Relaxed structures from a DFT study of interstitial Au in Bi2Se3 (R-3m)

They can include metastable forms and reference structures, such as a clean host or a free molecule. Learned potentials proposed many of the starting structures, and made any amorphous part.

A periodic cell (AuBi20Se30, charge +2, atomic moments summing to 0.7 μB), relaxed in r2SCAN+rVV10:
51
Lattice="-10.3616 3.5894 0 -4.1447 -4.7858 -9.76 -6.217 -5.9823 9.76" pbc="T T T"
Bi -8.264 -2.451 -7.837
Bi -12.423 -2.354 -7.796
Se -10.342 -3.554 -6.256
Se -6.198 -3.599 -6.253
Se -14.501 -3.548 -6.238
Se -12.428 0.052 -6.239
Se -6.127 -1.84 -3.758
Se -12.418 -4.763 -3.499
Se -8.329 -4.84 -3.463
Se -16.566 -4.745 -3.452
Se -14.441 -1.195 -3.468
Se -10.348 -1.208 -3.472
Bi -10.404 -5.96 -1.933
Bi -14.474 -5.904 -1.907
Bi -6.166 -5.925 -1.917
Bi -8.279 -2.452 -1.948
Bi -12.399 -2.388 -1.911
Bi -4.018 -2.422 -1.883
Bi -10.329 1.224 -1.895
Bi -18.616 -5.812 -1.819
Se -20.703 -7.17 0.012
Se -12.427 -7.162 0.037
Se -8.276 -7.172 0.014
Se -6.197 -3.567 0.032
Se -14.502 -3.528 0.04
Se -10.312 -3.542 0.002
Se -12.43 0.025 0.005
Se -8.264 0.012 0.021
Se -4.158 0.011 -0.011
Se -16.55 -7.054 0.089
Bi -12.36 -4.728 1.883
Bi -10.346 -8.34 1.958
Bi -8.264 -4.683 1.993
Bi -16.656 -4.645 1.969
Bi -14.493 -1.17 1.981
Bi -10.328 -1.161 1.971
Bi -6.197 -1.168 1.961
Bi -2.035 -1.222 1.962
Se -14.504 -5.951 3.351
Se -10.345 -5.936 3.503
Se -12.405 -2.365 3.507
Se -8.292 -2.336 3.546
Se -4.109 -2.343 3.522
Se -6.224 -5.878 3.556
Au -13.452 -5.704 5.71
Se -8.26 -7.171 6.305
Se -6.184 -3.561 6.299
Se -14.555 -3.512 6.257
Se -10.359 -3.536 6.351
Bi -8.248 -4.747 7.85
Bi -12.374 -4.564 8.067

A periodic cell (AuBi20Se30, charge +3), relaxed in HSE06 with forces of up to 0.19 eV/Å left:
51
Lattice="-10.3616 3.5894 0 -4.1447 -4.7858 -9.76 -6.217 -5.9823 9.76" pbc="T T T"
Bi -12.375 -2.386 -7.788
Bi -8.28 -2.447 -7.804
Se -14.472 -3.603 -6.31
Se -10.34 -3.577 -6.256
Se -6.194 -3.634 -6.275
Se -12.399 -0.006 -6.265
Se -8.32 -4.814 -3.454
Se -10.398 -1.288 -3.485
Se -14.542 -1.237 -3.49
Se -6.244 -1.223 -3.465
Se -12.466 -4.843 -3.445
Se -16.551 -4.748 -3.437
Bi -8.382 -2.421 -1.958
Bi -4.199 -2.436 -1.986
Bi -10.379 -5.954 -1.906
Bi -6.219 -5.972 -1.928
Bi -18.559 -5.89 -1.904
Bi -12.496 -2.46 -1.942
Bi -10.501 1.073 -1.93
Bi -14.507 -5.907 -1.792
Se -12.317 0.06 -0.162
Se -16.579 -7.182 0.036
Se -8.298 -7.239 0.003
Se -14.5 -3.591 0.024
Se -10.415 -3.591 -0.015
Se -4.281 -0.075 0.03
Se -8.303 -0.02 0.018
Se -10.305 3.504 -0.014
Se -12.439 -7.129 0.103
Se -6.175 -3.613 0.099
Bi -10.216 -1.129 1.78
Bi -16.6 -4.829 1.901
Bi -8.443 -4.833 1.884
Bi -14.777 -1.12 1.929
Bi -6.098 -1.082 1.883
Bi -10.34 -8.466 1.951
Bi -12.508 -4.966 1.971
Bi -1.986 -1.208 1.954
Se -6.333 -5.912 3.427
Se -4.153 -2.359 3.44
Se -14.546 -6.105 3.466
Se -10.382 -6.094 3.472
Se -8.445 -2.454 3.489
Se -13.219 -2.755 4.047
Au -10.821 -2.752 4.209
Se -14.236 -3.462 6.053
Se -8.303 -7.192 6.311
Se -6.232 -3.635 6.35
Se -10.269 -3.675 6.544
Bi -12.389 -4.84 7.838
Bi -8.079 -4.894 7.937

A periodic cell (AuBi20Se30, charge +2, net moment 1 μB), relaxed in HSE06:
51
Lattice="-10.3616 3.5894 0 -4.1447 -4.7858 -9.76 -6.217 -5.9823 9.76" pbc="T T T"
Bi -8.346 -2.364 -7.863
Bi -12.459 -2.437 -7.85
Se -6.216 -3.572 -6.427
Se -12.513 0.071 -6.371
Se -14.485 -3.599 -6.293
Se -10.365 -3.563 -6.312
Au -4.138 -2.392 -4.883
Se -16.609 -4.764 -3.495
Se -12.438 -4.77 -3.478
Se -8.306 -4.769 -3.471
Se -6.129 -1.268 -3.398
Se -10.327 -1.23 -3.435
Se -14.461 -1.088 -3.448
Bi -18.671 -5.984 -1.975
Bi -10.399 -5.974 -1.968
Bi -6.279 -5.95 -1.984
Bi -14.545 -5.945 -1.986
Bi -12.359 -2.394 -1.92
Bi -8.288 -2.43 -1.874
Bi -10.296 1.167 -1.904
Bi -4.098 -2.368 -1.648
Se -8.249 -7.142 -0.061
Se -16.593 -7.186 -0.04
Se -12.463 -7.136 -0.046
Se -14.501 -3.606 0.034
Se -10.359 -3.573 -0.041
Se -12.397 -0.045 0.038
Se -8.267 0.005 0.033
Se -4.144 0.017 0.034
Se -6.25 -3.628 0.053
Bi -10.402 -8.403 1.641
Bi -16.57 -4.751 1.866
Bi -12.503 -4.787 1.911
Bi -2.037 -1.241 1.923
Bi -8.219 -4.819 1.976
Bi -14.461 -1.205 1.96
Bi -10.316 -1.235 1.979
Bi -6.19 -1.197 1.968
Se -10.398 -6.092 3.438
Se -14.534 -5.949 3.43
Se -6.192 -6.001 3.463
Se -12.424 -2.411 3.47
Se -8.251 -2.415 3.488
Se -4.102 -2.385 3.467
Se -14.496 -3.618 6.304
Se -10.374 -3.581 6.286
Se -6.253 -3.598 6.287
Se -8.282 -7.197 6.421
Bi -12.402 -4.743 7.842
Bi -8.317 -4.743 7.831
Se -16.573 -2.411 9.719

A periodic cell (AuBi20Se30, charge +1), relaxed in HSE06:
51
Lattice="-10.3616 3.5894 0 -4.1447 -4.7858 -9.76 -6.217 -5.9823 9.76" pbc="T T T"
Bi -8.248 -2.364 -7.855
Bi -12.437 -2.347 -7.811
Se -14.508 -3.568 -6.3
Se -6.213 -3.569 -6.322
Se -12.461 0.052 -6.338
Se -10.368 -3.121 -6.074
Au -11.442 -5.311 -5.857
Se -16.618 -4.833 -3.493
Se -8.338 -4.795 -3.471
Se -14.508 -1.2 -3.492
Se -6.252 -1.193 -3.476
Se -12.468 -4.768 -3.37
Se -10.392 -1.125 -3.43
Bi -6.227 -6.023 -2.026
Bi -8.33 -2.358 -1.959
Bi -4.14 -2.394 -2.02
Bi -18.671 -6.001 -1.939
Bi -14.577 -6.03 -1.903
Bi -10.356 -5.968 -1.901
Bi -12.452 -2.315 -1.873
Bi -10.368 1.214 -1.891
Se -6.228 -3.646 -0.075
Se -10.363 -10.723 -0.006
Se -16.602 -7.182 -0.019
Se -12.481 -7.184 -0.021
Se -8.285 -7.161 -0.02
Se -14.532 -3.589 -0.05
Se -10.369 -3.57 -0.018
Se -12.475 0.018 -0.017
Se -8.306 -0.025 0.012
Se -4.145 0.004 -0.011
Bi -6.043 -1.34 1.549
Bi -10.373 -8.375 1.894
Bi -8.288 -4.862 1.866
Bi -16.564 -4.79 1.902
Bi -12.429 -4.787 1.87
Bi -14.487 -1.254 1.89
Bi -10.388 -1.216 1.923
Bi -2.018 -1.196 1.922
Se -4.129 -2.398 3.336
Se -14.486 -5.959 3.421
Se -10.362 -5.961 3.404
Se -6.222 -5.989 3.419
Se -12.469 -2.402 3.425
Se -8.619 -2.577 3.614
Se -8.278 -7.179 6.292
Se -14.539 -3.595 6.301
Se -10.415 -3.639 6.307
Se -6.232 -3.585 6.286
Bi -12.483 -4.787 7.827
Bi -8.275 -4.757 7.772

A periodic cell (AuBi20Se30, charge +3), relaxed in DD-RSH-CAM with forces of up to 0.10 eV/Å left:
51
Lattice="-10.3616 3.5894 0 -4.1447 -4.7858 -9.76 -6.217 -5.9823 9.76" pbc="T T T"
Bi -12.372 -2.385 -7.774
Bi -8.279 -2.447 -7.798
Se -14.473 -3.607 -6.298
Se -6.192 -3.632 -6.259
Se -10.336 -3.583 -6.241
Se -12.399 -0.001 -6.246
Se -12.469 -4.848 -3.457
Se -8.323 -4.819 -3.473
Se -10.396 -1.284 -3.499
Se -14.545 -1.24 -3.507
Se -6.245 -1.22 -3.477
Se -16.549 -4.755 -3.448
Bi -12.495 -2.457 -1.952
Bi -8.378 -2.426 -1.967
Bi -4.194 -2.435 -1.996
Bi -10.38 -5.959 -1.913
Bi -6.222 -5.975 -1.936
Bi -18.561 -5.895 -1.91
Bi -10.492 1.079 -1.942
Bi -14.506 -5.913 -1.791
Se -12.319 0.063 -0.164
Se -16.581 -7.185 0.041
Se -8.3 -7.239 0.002
Se -14.502 -3.585 0.023
Se -10.417 -3.589 -0.018
Se -4.278 -0.076 0.028
Se -8.305 -0.023 0.019
Se -10.299 3.498 -0.005
Se -12.436 -7.133 0.101
Se -6.176 -3.608 0.092
Bi -10.215 -1.123 1.77
Bi -16.602 -4.826 1.91
Bi -8.436 -4.829 1.885
Bi -14.767 -1.124 1.936
Bi -6.105 -1.094 1.894
Bi -10.34 -8.462 1.958
Bi -12.515 -4.959 1.975
Bi -1.99 -1.208 1.962
Se -6.335 -5.91 3.441
Se -14.548 -6.1 3.48
Se -10.382 -6.084 3.482
Se -8.425 -2.441 3.481
Se -4.152 -2.362 3.456
Se -13.234 -2.75 4.033
Au -10.819 -2.749 4.215
Se -14.25 -3.468 6.048
Se -8.296 -7.19 6.296
Se -6.235 -3.638 6.338
Se -10.265 -3.684 6.558
Bi -12.393 -4.838 7.844
Bi -8.082 -4.895 7.943

A periodic cell (AuBi20Se30, charge +2, net moment 1 μB), relaxed in DD-RSH-CAM:
51
Lattice="-10.3616 3.5894 0 -4.1447 -4.7858 -9.76 -6.217 -5.9823 9.76" pbc="T T T"
Bi -8.349 -2.362 -7.861
Bi -12.455 -2.439 -7.848
Se -6.223 -3.576 -6.424
Se -12.503 0.066 -6.377
Se -14.483 -3.597 -6.278
Se -10.364 -3.563 -6.296
Au -4.138 -2.392 -4.883
Se -16.609 -4.767 -3.511
Se -12.438 -4.771 -3.493
Se -8.305 -4.769 -3.483
Se -6.139 -1.263 -3.393
Se -10.329 -1.232 -3.449
Se -14.458 -1.104 -3.446
Bi -18.671 -5.983 -1.98
Bi -10.398 -5.974 -1.972
Bi -6.276 -5.953 -1.986
Bi -14.545 -5.945 -1.991
Bi -12.361 -2.398 -1.921
Bi -8.291 -2.428 -1.875
Bi -10.293 1.166 -1.906
Bi -4.098 -2.372 -1.649
Se -8.249 -7.142 -0.06
Se -16.595 -7.182 -0.04
Se -12.466 -7.132 -0.046
Se -14.503 -3.602 0.032
Se -10.357 -3.577 -0.04
Se -12.394 -0.049 0.038
Se -8.265 0.002 0.033
Se -4.144 0.019 0.034
Se -6.25 -3.628 0.052
Bi -10.402 -8.399 1.642
Bi -16.568 -4.753 1.867
Bi -12.501 -4.783 1.913
Bi -2.037 -1.244 1.924
Bi -8.222 -4.816 1.978
Bi -14.463 -1.205 1.964
Bi -10.316 -1.235 1.984
Bi -6.19 -1.198 1.973
Se -10.401 -6.076 3.437
Se -14.532 -5.947 3.443
Se -6.193 -6.001 3.474
Se -12.424 -2.41 3.485
Se -8.252 -2.413 3.504
Se -4.102 -2.383 3.483
Se -14.497 -3.618 6.288
Se -10.376 -3.583 6.271
Se -6.253 -3.6 6.271
Se -8.276 -7.193 6.418
Bi -12.406 -4.741 7.84
Bi -8.317 -4.74 7.83
Se -16.572 -2.412 9.719

A periodic cell (AuBi20Se30, charge +1), relaxed in DD-RSH-CAM:
51
Lattice="-10.3616 3.5894 0 -4.1447 -4.7858 -9.76 -6.217 -5.9823 9.76" pbc="T T T"
Bi -8.246 -2.361 -7.853
Bi -12.436 -2.343 -7.808
Se -14.505 -3.568 -6.288
Se -6.214 -3.568 -6.307
Se -12.462 0.056 -6.322
Se -10.358 -3.112 -6.071
Au -11.436 -5.312 -5.839
Se -16.618 -4.837 -3.51
Se -8.34 -4.797 -3.485
Se -14.508 -1.203 -3.507
Se -6.253 -1.193 -3.492
Se -12.477 -4.764 -3.357
Se -10.392 -1.126 -3.446
Bi -6.228 -6.026 -2.033
Bi -8.329 -2.359 -1.963
Bi -4.14 -2.394 -2.027
Bi -18.67 -6 -1.944
Bi -14.583 -6.032 -1.901
Bi -10.355 -5.97 -1.9
Bi -12.453 -2.31 -1.871
Bi -10.368 1.215 -1.896
Se -6.227 -3.65 -0.079
Se -10.364 -10.722 -0.006
Se -16.606 -7.184 -0.018
Se -12.479 -7.183 -0.022
Se -8.284 -7.166 -0.021
Se -14.534 -3.589 -0.048
Se -10.369 -3.57 -0.019
Se -12.476 0.023 -0.015
Se -8.307 -0.025 0.012
Se -4.14 0.004 -0.014
Bi -6.043 -1.341 1.545
Bi -10.374 -8.375 1.899
Bi -8.289 -4.864 1.867
Bi -16.565 -4.791 1.908
Bi -12.428 -4.787 1.875
Bi -14.488 -1.254 1.895
Bi -10.392 -1.218 1.926
Bi -2.018 -1.194 1.927
Se -4.132 -2.395 3.348
Se -14.484 -5.956 3.436
Se -10.362 -5.963 3.419
Se -6.223 -5.987 3.434
Se -12.471 -2.402 3.441
Se -8.619 -2.587 3.614
Se -8.277 -7.18 6.276
Se -14.538 -3.596 6.286
Se -10.413 -3.639 6.29
Se -6.23 -3.584 6.27
Bi -12.482 -4.787 7.821
Bi -8.275 -4.756 7.766

A periodic cell (AuBi20Se30, charge +2, net moment 1 μB), relaxed in HSE06:
51
Lattice="-10.3616 3.5894 0 -4.1447 -4.7858 -9.76 -6.217 -5.9823 9.76" pbc="T T T"
Bi -12.404 -2.391 -7.834
Bi -8.27 -2.396 -7.796
Se -14.531 -3.541 -6.417
Se -10.354 -3.605 -6.291
Se -6.203 -3.601 -6.293
Se -12.393 -0.007 -6.279
Se -8.287 -4.823 -3.455
Se -14.534 -1.174 -3.481
Se -10.376 -1.215 -3.485
Se -6.253 -1.193 -3.487
Se -16.455 -4.876 -3.428
Se -12.521 -4.878 -3.435
Bi -12.493 -2.359 -1.96
Bi -8.323 -2.402 -1.969
Bi -4.186 -2.357 -1.97
Bi -10.375 1.196 -1.969
Bi -18.661 -6.042 -1.915
Bi -10.314 -6.044 -1.927
Bi -6.174 -5.95 -1.899
Bi -14.493 -6.023 -1.637
Se -12.469 -0.015 -0.087
Se -16.587 -7.181 0.03
Se -8.31 -7.135 0.012
Se -14.485 -3.57 0.026
Se -10.378 -3.614 -0.033
Se -6.191 -3.637 -0.019
Se -8.275 -0.002 -0.036
Se -4.219 -0.003 0.029
Se -12.392 -7.169 0.08
Bi -10.368 -1.16 1.632
Bi -8.328 -4.823 1.893
Bi -2.106 -1.156 1.891
Bi -14.548 -1.139 1.921
Bi -6.201 -1.142 1.907
Bi -10.315 -8.417 1.965
Bi -16.539 -4.781 1.962
Bi -12.371 -4.825 1.951
Se -6.214 -5.95 3.448
Se -12.342 -2.306 3.428
Se -8.407 -2.308 3.422
Se -4.131 -2.346 3.432
Se -14.486 -5.968 3.478
Se -10.33 -6.01 3.473
Au -10.359 -1.201 4.878
Se -8.293 -7.171 6.288
Se -14.507 -3.579 6.284
Se -6.224 -3.641 6.322
Se -10.33 -3.643 6.413
Bi -12.458 -4.793 7.827
Bi -8.249 -4.832 7.862
Se -16.498 -2.395 9.725

A periodic cell (AuBi20Se30, charge +2, atomic moments summing to 0.7 μB), relaxed in r2SCAN+rVV10:
51
Lattice="-10.3616 3.5894 0 -4.1447 -4.7858 -9.76 -6.217 -5.9823 9.76" pbc="T T T"
Bi -12.405 -2.392 -7.821
Bi -8.274 -2.397 -7.784
Se -14.531 -3.544 -6.377
Se -10.355 -3.607 -6.255
Se -6.209 -3.595 -6.259
Se -12.4 -0.006 -6.246
Se -16.472 -4.863 -3.452
Se -12.496 -4.863 -3.455
Se -8.29 -4.825 -3.491
Se -14.535 -1.183 -3.521
Se -10.38 -1.215 -3.522
Se -6.244 -1.193 -3.528
Bi -12.489 -2.361 -1.971
Bi -8.318 -2.399 -1.986
Bi -4.183 -2.361 -1.989
Bi -10.372 1.198 -1.989
Bi -18.661 -6.031 -1.924
Bi -10.32 -6.042 -1.938
Bi -6.181 -5.956 -1.911
Bi -14.488 -6.019 -1.646
Se -12.468 -0.002 -0.078
Se -16.588 -7.18 0.026
Se -8.301 -7.151 0.013
Se -14.485 -3.572 0.024
Se -10.379 -3.612 -0.035
Se -6.201 -3.62 -0.026
Se -8.277 -0.001 -0.035
Se -4.213 0.002 0.023
Se -12.396 -7.184 0.067
Bi -10.372 -1.163 1.639
Bi -8.321 -4.82 1.904
Bi -6.21 -1.15 1.913
Bi -2.105 -1.154 1.902
Bi -14.548 -1.144 1.928
Bi -10.323 -8.413 1.978
Bi -16.543 -4.778 1.976
Bi -12.385 -4.825 1.961
Se -12.367 -2.322 3.443
Se -8.391 -2.324 3.445
Se -14.489 -5.968 3.516
Se -10.332 -6 3.507
Se -6.216 -5.946 3.486
Se -4.132 -2.353 3.464
Au -10.358 -1.203 4.876
Se -14.506 -3.575 6.244
Se -8.288 -7.176 6.254
Se -6.224 -3.635 6.281
Se -10.334 -3.64 6.371
Bi -12.46 -4.793 7.812
Bi -8.251 -4.83 7.851
Se -16.504 -2.4 9.73
